Computed values

Ni5GeO4(BO3)2 (Pmc21) by r2SCAN+DMFT at 600 K, paramagnetic -> largest instantaneous local magnetic moment along one axis from DMFT 1.92 Bohr magnetons, largest dynamically screened local magnetic moment along a single axis in the paramagnetic phase (DMFT) 1.89 Bohr magnetons, DMFT band gap in the paramagnetic phase 2.5 eV
CaNi2As2 (I4/mmm) by revTPSS -> magnetic moment per atom 0.00 μ_B/atom
LiGdBr (P-3m1) by r2SCAN+rVV10 -> volume 28.0 Å^3/atom
Ba3MgTaNbO9 (P3m1) by the RPA on formation and cohesion (on r2SCAN's orbitals) -> cohesive energy in the random-phase approximation 6.18 eV per atom, random-phase-approximation (RPA) formation energy -3.26 eV per atom
Ti3TlC(111) slab (Pm-3m) by r²SCAN -> surface formation energy 2.22 J m-2
MoFe2 Laves phase (P63/mmc) by r²SCAN -> volume 13.0 Å^3/atom
SrCr10O15 (Cmce) by r2SCAN+U -> bulk modulus B0 174 GPa
CuCrO2 (R-3m) by r2SCAN+U -> maximum on-site magnetic moment 2.44 Bohr magnetons, magnetic polarization J 0.00 T, energy by which FM order is favored over the best competing order -7 meV per magnetic atom; vs experiment: ordered moment 2.8 μB (for Cr, give or take 0.2, the largest moment of an elliptical helix, at 5 K, by neutron diffraction, on a single crystal)
Cu5Cr2O10 (P-1) by r2SCAN+DMFT at 600 K, paramagnetic -> DMFT band gap in the paramagnetic phase 0.0 eV
Ti4VBi2 (I4/mcm) by r²SCAN -> density 7.64 g/cm^3, energy above the lowest-energy combination of other phases -3 meV per atom, cohesion energy 4.21 eV per atom, DOS at the Fermi level 0.85 per eV per atom
CaFe4Al8 (I4/mmm) by r²SCAN -> maximum on-site magnetic moment 2.12 Bohr magnetons, magnetic polarization J 0.476 T, abs(P(EF)) 35 %, energy by which FM order is favored over the best competing order 26 meV per magnetic atom; vs experiment: ordered moment 0.714 μB (for Fe, 4 K, neutron powder diffraction)
HoVB4 (Pbam) by PBEsol+DMFT at 600 K with a fixed double counting (remark: 4f levels left out) -> magnetic-ion contribution to the states at the poorer edge of the DMFT gap (0 if there is no gap or a wide band sets it) 0.00 %
CaMnGe (P4/nmm) by PBEsol+DMFT at 600 K with a fixed double counting -> magnetic-ion contribution to the states at the poorer edge of the DMFT gap (0 if there is no gap or a wide band sets it) 0.00 %
Au2ZrAl (Fm-3m) by r²SCAN -> volume 18.1 Å^3/atom
Cu2Cr3SbS8 (R-3m) by r²SCAN -> maximum on-site magnetic moment 2.73 Bohr magnetons, magnetic polarization J 0.00 T, abs(P(EF)) 0.00 %, energy by which FM order is favored over the best competing order -17 meV per magnetic atom
Ca2Pd4Ge3(041) slab (Cmce) by r²SCAN -> surface formation energy 1.01 J m-2